{"formula": "A15 V3Au", "sg": "Pm-3n", "case": "(001) plane strained biaxially by +1.2%", "xc": "PBEsol", "average volume per atom [Å³ per atom]": 14.1, "experimental value": "unstrained V3Au (Pm-3m): volume 15.57 Å³/atom (diffraction)"}